formula; space group; system; theory; calculated band gap [eV]; expt.
ordered Mg0.25Hg0.75Se; P-43m; -; HSE06 hybrid DFT; 0.72; -
SnPd8Se15O40; P1; -; HSE06+D3; 2.56; -
V3ScO9; C2/c; -; r²SCAN+U; 3.01; -
TlC4N4H2; C2/c; -; r2SCAN meta-GGA; 3.30; -
BiLaBa2O6; C2/m; start: r²SCAN; GW (G0W0@r²SCAN); 3.90; band gap = 1.6 eV (optical absorption)
FeB-type CuY; Pnma; -; r2SCAN meta-GGA; 0.00; CuY (B2 (CsCl type), Pm-3m): band gap = 0 eV (a metal, no gap)
CsAsSe3; P21; -; HSE06 hybrid DFT; 2.08; -
Bi3GaSi6O18; P3; -; r²SCANh; 4.40; -
InZn3CuS5; C2221; -; HSE06 hybrid DFT; 2.18; -
Ca2SrO3; P-3m1; -; HSE06 hybrid DFT; 5.01; -
Cu3PS4; Pmn21; -; DD-RSH-CAM with spin-orbit coupling; 2.59; -
PdZr7O16; P1; -; r2SCAN meta-GGA; 2.01; -